* C6H12AgN2O8 (space group P-1), at 2 GPa: rVV10 atomic volume 8.5 A^3/atom
* Pt7Cu (space group Fm-3m, No. 225), +3% biaxial (001) strain at constant perpendicular cell length: LDA density of states within about 0.2 eV of the Fermi energy 1.378 states/eV per atom
* MoAl5 (space group P6322, No. 182): PBEsol E_form -0.24 eV per atom
* C12H14N4O6Hg (space group P-1, No. 2): r²SCAN electron band mass 1.66 m₀
* BeMg3S2Se2 (space group R3m), -2.25% biaxial strain in the (10-10) plane: rSCAN calculated smallest direct gap 3.100 eV
* Nb2Sn3Te10 (space group P-3m1, No. 164): HSE06 (remark: doubtful: it includes the strain energy of another functional's geometry) E_form -0.21 eV per atom
* B2 RhAl, +2% isotropic strain within the (110) plane: PBEsol density of states within about 0.2 eV of the Fermi energy 0.341 states/eV per atom, ⟨vF⟩ 4.994 10⁵ m/s, elastic strain energy 11.22 meV/atom, half-trace of the in-plane stress tensor (compression negative) 6.571 GPa
* BaSrScNbO6 (space group R3, No. 146): LAK calculated E_gap 3.37 eV
* PtAl5 (space group P-3m1, No. 164): HSE06 (remark: doubtful: it includes the strain energy of another functional's geometry) E_form -0.32 eV per atom
* Hg6S2SeTe3 (space group C2/m, No. 12): PBEsol density of states within about 0.4 eV of the Fermi energy 0.458 states/eV per atom
* Ga2AlP2As (space group Pmm2, No. 25): HSE06 calculated E_gap 1.99 eV
* Ti5Sn (space group Cmmm): HISS (remark: doubtful: the average over energy may be far from the value at the Fermi level itself, and can even change the other way) density of states within about 0.2 eV of the Fermi energy 0.439 states/eV per atom
* CH4N2Se (space group P-421m, No. 113), +1% isotropic strain within the (001) plane: vdW-DF3-opt2 calculated smallest direct gap 3.488 eV
* RePdO4 (space group P21/c, No. 14): SOGGA11 (remark: doubtful: it includes the strain energy of another functional's geometry) E_form -0.60 eV per atom
* U2IrC2 (space group I4/mmm, No. 139): PBEsol magnetization M 0.29 μB per atom
* PbHfS3 (space group R-3, No. 148), shear strain of +0.75% between the [11-20] and [0001] directions: r²SCAN elastic strain energy 0.093 meV/atom, shear stress 0.161 GPa
* Fe2Al3Sn (space group Fd-3m, No. 227): SevenNet-l3i5 (machine-learned potential) aggregate compressional wave velocity VP 5.354 km s⁻¹, transverse acoustic velocity vT in polycrystalline form 2.791 km s⁻¹, Debye temperature from elastic constants 375.5 K
* Na2BeGeP2 (space group P3m1, No. 156): SevenNet-l3i5 (machine-learned potential) atomic volume 19.6 A^3/atom
* C4H6N4O3Se2 (space group P-1, No. 2), at p = 2 GPa: r2SCAN+rVV10 atomic volume 10.0 A^3/atom
* BaAgAl6 (space group P4/mmm, No. 123): PET-OMAD-S (machine-learned potential) E_form -0.15 eV per atom
* Cs3Na6SbAs2O12 (space group I222, No. 23): r2SCAN+D3(BJ) calculated E_gap 3.49 eV
* MgHg4S4Se (space group Imm2): PET-MAD-S 1.6 (machine-learned potential) incompressibility 53 GPa
* bcc Sb, at p = 4 GPa: HSE06 atomic volume 24.8 A^3/atom; vs observed: Sb (R-3m) at ambient pressure: volume = 29.99 Å³/atom (78 K, diffraction)
* CrPt4NiP (space group P4/mmm): PET-OMat-S (machine-learned potential) incompressibility 188 GPa